{"compound": "Co6NiGe2Si2", "space_group": "P3m1", "method": "GGA-PBEsol", "electronic DOS in a window of about ±0.4 eV centered on the Fermi energy [states/eV per atom]": 0.913, "spin polarisation in the vicinity of the Fermi level [%]": -23.22, "highest spin magnetic moment among all atomic sites [Bohr magnetons]": 1.069}
{"compound": "orthorhombic MnAu5", "space_group": "No. 59", "system": "AFM, alternating (010) planes", "method": "r²SCAN", "net spin moment [μB per atom]": 0.00}
{"compound": "rhombohedral CsCuF6", "space_group": "No. 148", "system": "+0.5% (10-10) biaxial strain", "method": "r²SCAN", "strain energy per atom [meV per atom]": 0.086, "direction-averaged in-plane stress σip (positive for tension) [GPa]": 0.199}
{"compound": "NbNi4Pd2Zn", "space_group": "P-4m2", "method": "LAK", "remark": "doubtful: it includes the strain energy of another functional's geometry", "formation energy [eV atom⁻¹]": -0.14}
{"compound": "Mn2CrGaO6", "space_group": "R3", "method": "vdW-DF-C09", "net spin moment [μB per atom]": 0.50}
{"compound": "tetragonal RbLiZnS2", "space_group": "No. 119", "method": "SCAN+rVV10", "formation energy [eV atom⁻¹]": -1.36}
{"compound": "MnAuLi", "space_group": "I4mm", "system": "spins up-up-down", "method": "GGA-PBEsol", "theoretical band gap [eV]": 0.00}
{"compound": "wurtzite GaP", "space_group": "No. 186", "system": "+3% shear deformation between [1-100] and [0001]", "method": "GLLB-SC", "harmonic average of the effective mass of holes over crystal directions [mₑ]": 0.294, "experimental value": "unstrained GaP (F-43m): hole mass 0.67 m_e (300 K)"}
{"compound": "WZ AlAs", "method": "PBE0@PBE", "theoretical band gap [eV]": 3.01, "experimental value": "AlAs (zincblende, F-43m): band gap 2.15 eV (298 K)"}
{"compound": "C4H12F4O2Te2Sn2", "space_group": "P-1", "method": "rVV10", "electron band mass [mₑ]": 0.96}
{"compound": "monoclinic Fe4PtPd3", "space_group": "No. 12", "method": "SevenNet-0 (machine-learned potential)", "remark": "without LO-TO splitting", "top zone-centre optical mode [cm-1]": 187}
{"compound": "ScSi2", "space_group": "I4/mmm", "method": "r²SCAN", "volume [Å^3/atom]": 16.8, "experimental value": "ScSi2 (P6/mmm): volume 15.02 Å³/atom (diffraction)"}